With r2SCAN, we obtain for CrPt4CoP (space group P4/mmm) an average volume per atom of 15 Å³ per atom.

With PET-OMat-S (machine-learned potential), we obtain for La2CoAg (space group P2_1/m) (+0.75% uniaxial strain along [010]) (remark: doubtful: it relaxed to a cell whose proportions differ from the given one's by over 8%) an average volume per atom of 26 Å³ per atom.

With r2SCAN, we obtain for In3GaAl6As6Sb4 (space group C2) (+1% uniaxial strain along [100]) an average volume per atom of 27 Å³ per atom.

With HSEsol, we obtain for MgMnRhPt (space group F-43m) an average volume per atom of 14 Å³ per atom.

With SG4, we obtain for LiZrNiIn (space group P4/nmm) an average volume per atom of 16 Å³ per atom.

Calculations on C30H20 (space group P-1) (at 1 GPa) with r2SCAN+D4 (remark: doubtful: the cell isn't fully relaxed) yield an average volume per atom of 9 Å³ per atom.

Calculations on Na3MnCl5 (space group I4/mcm) with PET-OMat-S (machine-learned potential) yield an average volume per atom of 25 Å³ per atom.

Calculations on Al2SeSCl2 (space group Pm) (+2.4% uniaxial strain along [010]) with PBEsol+D3(BJ) yield an average volume per atom of 23 Å³ per atom.

With r2SCAN, we obtain for A15 V3Pt (space group Pm-3n) an average volume per atom of 14 Å³ per atom. Experiment gives it a volume of 13.89 Å³/atom (diffraction).

Calculations on Li4SnSiS6 (space group P1) (+1.5% uniaxial strain along [100]) with HSE06 yield an average volume per atom of 21 Å³ per atom.

Calculations on KCdGeO3F (space group P-6m2) with PBEsol yield an average volume per atom of 17 Å³ per atom.

Calculations on VCrPt6 (space group P4/mmm) (+0.75% biaxial strain in the (001) plane) with PBEsol yield an average volume per atom of 15 Å³ per atom.

Calculations on C6H11NO2 (space group P-1) (+0.5% uniaxial strain along [010]) with r2SCAN+D3(BJ)-ATM yield an average volume per atom of 8 Å³ per atom. Measurements on unstrained C6H11NO2 (P-1) find a volume of 8.07 Å³/atom (293 K, diffraction).

With MACE-MPA-0 (machine-learned potential), we obtain for ScPt2Ga (space group Cmcm) an average volume per atom of 17 Å³ per atom.

With PBEsol+D3(BJ), we obtain for Rb3NbSe2Te2 (space group Fmm2) an average volume per atom of 35 Å³ per atom.

With PET-OMat-S+D3(BJ) (machine-learned potential), we obtain for ScNaV2O7 (space group C2) an average volume per atom of 14 Å³ per atom.